Computed values

B2 ScPd, (111) surface by r2SCAN -> workfunction 3.4 eV
SrB2S4 in P21/c by r2SCAN -> mean atomic volume 19 Å³/atom [experimental value: volume = 18.67 Å³/atom (diffraction)]
ε-Fe3C by r2SCAN+DMFT at 600 K with a fixed double counting -> relative resistivity variation (assumed scattering rate 1/τ → 0.1/τ) 8 %, paramagnetic PF (DMFT, 600 K) 0.0 μW/(cm K²), electronic thermal conductivity κe in the paramagnetic state at 600 K from DMFT 15.7 W m⁻¹ K⁻¹
molysite (FeCl3) in R-3 by r2SCAN+U+rVV10 -> theoretical density 2.92 g/cm^3, energy above the convex hull of competing phases -97 meV atom⁻¹ [experimental value: density = 2.898 g/cm³ (298 K)]
BeZnGe2Sb4 in I-42m, temperature: 300, mass of: Sb, mass: 74.9 by Boltzmann equation in the hybrid HSE06, with Sb's mass set to 74.9 (remark: without scattering by electrons; metallic, and in good metals electrons carry most of the heat; the lattice part leaves out scattering by electrons, so may be too high) -> lattice thermal conductivity along the b axis at 300 K from the Boltzmann transport equation in HSE06 with the atomic mass of one element changed 24.40 W m⁻¹ K⁻¹, lattice thermal conductivity along the c axis at 300 K (BTE, HSE06) with the atomic mass of one element altered 21.46 W m⁻¹ K⁻¹
ZrPd2 in Immm, (013) surface by r2SCAN+rVV10 -> E_surf 2.1 J/m²
Na2Sc(CO3)(PO4) in P21/m by PBE0 -> computed bandgap 7.5 eV
SiSe in Cmc21 by HSE06 -> computed bandgap 0.9 eV